Compound, Symmetry, System, expt., Functional, Remark, Result
Pt5CoSi3, "I-4m2, No. 119", -, -, DFT-HSE06, -, volume 15 Å³/atom
Ni9ScMg2, "R-3m, No. 166", -, -, PET-OMat-S (machine-learned potential), -, formation energy -0.3 eV/atom
BaVS3, Pm-3m, at 2 GPa, -, mBEEF, -, density of states within about 0.2 eV of the Fermi level 0.743 states/eV per atom; spin polarisation near the Fermi level 92.45 %
CrScO4, "I4_1/amd, No. 141", FM state, -, DFT-PBEsol, -, density of states within about 0.4 eV of the Fermi level 0.406 states/eV per atom; spin polarisation near the Fermi level 89.70 %; largest spin moment on one atom 0.881 μB
Zr6GeSi, "P-6m2, No. 187", -, -, DFT-r2SCAN, -, formation energy -0.4 eV/atom
C7H5F2NO, P21, -, "volume = 10.34 Å³/atom (123 K, diffraction)", r2SCAN+D3(BJ)-ATM, -, volume 10 Å³/atom
Cu3CoSc4, "Pmm2, No. 25", -, -, DFT-r2SCAN, doubtful: it includes the strain energy of another functional's geometry, formation energy -0.2 eV/atom
Co3FeTi12, "C2/m, No. 12", -1% (001) biaxial strain, -, DFT-PBEsol, -, "density of states within about 0.4 eV of the Fermi level 1.184 states/eV per atom; energy relative to the unstrained cell 2.437 meV/atom; mean in-plane stress, positive in tension -2.323 GPa"
AuCo3N, "P-4m2, No. 115", -, -, DFT-r2SCAN, not the ground state, calculated band gap 0.0 eV
Li2CN2, I4/mmm, -, -, GW (G₀W₀@PBEsol), -, calculated smallest direct gap 5.935 eV
NiPt2Fe, "P4/mmm, No. 123", -, -, N12, -, orbital moment of the most magnetic element 0.071 μB
Pd5NiSi3, "I-4m2, No. 119", -0.5% uniaxial deformation along [100], -, DFT-PBEsol, -, "density of states within about 0.2 eV of the Fermi level 0.475 states/eV per atom; energy relative to the unstrained cell 0.245 meV/atom; uniaxial stress, positive in tension -0.845 GPa"
Bi2Ca5OSe, "P4/mmm, No. 123", -, -, DFT-r2SCAN, -, volume 27 Å³/atom
Ga2AuAgS8, "P-1, No. 2", -, -, MACE-MPA-0 (machine-learned potential), -, bulk modulus 30 GPa
Hf2N2O, "C2/m, No. 12", -2% (001) biaxial strain, -, PET-OMat-S+D3(BJ) (machine-learned potential), -, volume 11 Å³/atom
PtEu, "P6_3/mmc, No. 194", -, -, DFT-r2SCAN, without LO-TO splitting, highest zone-center phonon frequency 144 cm-1